formula; symmetry; system; method; remark; result; experimental value
alpha-MnTe; P63/mmc; -; PBE; -; volume 23.5 Å³ per atom; volume 26.62 Å³/atom (diffraction)
KScTi2O6; Amm2; -; LAK; -; electron effective mass 4.05 electron masses; -
AlB3N4; Imm2; at 3 GPa; HSE06@PBE; -; calculated band gap 4.63 eV; -
Nb2TiVO8; C2/m; -; PBEsol; -; magnetic moment 0.20 μB per atom; -
LiPdGaF6; P-31c; -1% (0001) biaxial strain; PBEsol; -; "density of states within about 0.4 eV of the Fermi level 0.556 states/eV per atom; energy relative to the unstrained cell 1.015 meV/atom; mean in-plane stress, positive in tension -1.108 GPa"; -
Hf2ZrNbO8; Pmm2; +2% [100] uniaxial strain; PET-OMAD-S (machine-learned potential); -; "energy relative to the unstrained cell 3.476 meV/atom; uniaxial stress, positive in tension 5.146 GPa"; -
fcc Fe; Fm-3m; -; PBEsol; "not the ground state; doubtful"; "shear modulus (Hill average) 192.8 GPa; Young's modulus (Hill average) 479.6 GPa; elastic constant C11 468.9 GPa; elastic constant C12 232.8 GPa; elastic constant C44 268.0 GPa; Poisson's ratio (Hill average) 0.243"; "Young's modulus 120 GPa (austenite (fcc), 1185 K, dynamic technique), C11 154 GPa (γ (fcc), single crystal, 1428 K, adiabatic, approximate), C12 122 GPa (γ (fcc), single crystal, 1428 K, adiabatic, approximate), C44 77 GPa (γ (fcc), single crystal, 1428 K, adiabatic, approximate); Fe (Im-3m): shear modulus 82 GPa (polycrystal, electrolytic), Poisson's ratio 0.28 (welded)"
Ta2O5; Pmmn; +1.5% (001) biaxial strain; r2SCAN; doubtful: it includes the strain energy of another functional's geometry; energy relative to the unstrained cell 6.264 meV/atom; -